Calculated properties

Q: What does HSE03 give for CuNa4KSb2 (#166)?
A: The calculated VBM–CBM gap is 1.07 eV.

Q: What does PBE give for Sn2GeSiO8 (#35)?
A: The calculated VBM–CBM gap is 1.53 eV.

Task: estimate the HSE06 result for Al2TeSe (R3m).
Answer: calculated VBM–CBM gap 1.56 eV

Task: estimate the HSE06 result for rock-salt PbTe (#225).
Answer: calculated VBM–CBM gap 1.01 eV
As measured, PbTe (Fm-3m) has a band gap of 0.29 eV (bulk).

Task: estimate the r2SCAN+D3(BJ) result for body-centered cubic Na (at p = 6 GPa).
Answer: calculated VBM–CBM gap 0.00 eV
When Na (bcc, Im-3m) at ambient pressure is measured, the band gap is 0 eV (a metal, no gap).

Task: estimate the WC result for SbAs (R3m) (+3% shear strain between [11-20] and [0001]).
Answer: calculated VBM–CBM gap 0.00 eV
Experimentally, unstrained SbAs (R3m) has a band gap of 0 eV (metallic, no gap).

Task: estimate the LDA result for Mo2WNbSe8 (#156) (at p = 4 GPa).
Answer: calculated VBM–CBM gap 0.00 eV

Q: What does PBE0 give for Na3As-type Na3P (using the Na3As cell parameters)?
A: The calculated VBM–CBM gap is 1.55 eV.

Q: What does PBE give for Ti3La2Li2Se10 (#139) (at p = 4 GPa)?
A: The calculated VBM–CBM gap is 0.00 eV.

Q: What does HSE06@PBE give for Sn3CdO4 (#99)?
A: The calculated VBM–CBM gap is 0.93 eV.

Q: What does HSE06 give for SiC (#194)?
A: The calculated VBM–CBM gap is 1.62 eV.
In experiments on SiC (2H, P63mc), the band gap is 3.3 eV.

Q: What does optB88-vdW give for PdMg (#221) (using the MgAg cell parameters)?
A: The calculated VBM–CBM gap is 0.00 eV.

Q: What does LDA give for Sr3In3Si2TaO14 (#150)?
A: The calculated VBM–CBM gap is 2.88 eV.

Q: What does HSE06 give for AlIn2P3 (#156)?
A: The calculated VBM–CBM gap is 2.10 eV.

Task: estimate the PBEsol result for Ge2Si (#225).
Answer: calculated VBM–CBM gap 0.00 eV

Q: What does r2SCAN give for Nb2InCsO7 (#123)?
A: The calculated VBM–CBM gap is 0.49 eV.